Computed values

crystal, space group, system, functional, volume [Å³/atom], observed
Nb10V14GaSn7H2, Pmm2, -, r2SCAN meta-GGA, 16.0, -
Ni5B3, Pnma, -, r2SCAN meta-GGA, 8.7, -
RuTi4Ge, P-3m1, -, r2SCAN meta-GGA, 15.5, -
Ir6Ho2B, Fm-3m, -, r2SCAN meta-GGA, 15.2, -
FeCuO2, P4_12_12, -, r2SCAN+U, 12.4, FeCuO2 (R-3m): volume 11.41 Å³/atom (diffraction)
TaO2, P-3c1, no spin, r2SCAN meta-GGA, 12.2, TaO2 (I41/a): volume 11.31 Å³/atom (diffraction)
Co3Fe2Dy, P6_3mc, -, r2SCAN meta-GGA, 13.8, -
RhSiSb, P2_1, no spin, r2SCAN+rVV10, 19.3, -
WTiN3, Cmcm, -, r2SCAN meta-GGA, 11.1, -
ordered CaMg0.5Zn0.5AsCl, P3m1, -, HSE06 hybrid DFT, 26.3, -
Mn2Te2Se, C2/m, -, r2SCAN+rVV10, 23.9, -
ZrNi3O5, Pc, -, r2SCAN+U, 10.5, -
BiGeS4, P21212, -, r2SCAN meta-GGA, 26.8, -
NiTcSi2, P2_1, -, r2SCAN meta-GGA, 12.3, -
Mo3Ni2Cl14, P1, -, r2SCAN+U+rVV10, 23.1, -
MoCu2O3, P3, -, r2SCAN meta-GGA, 13.3, -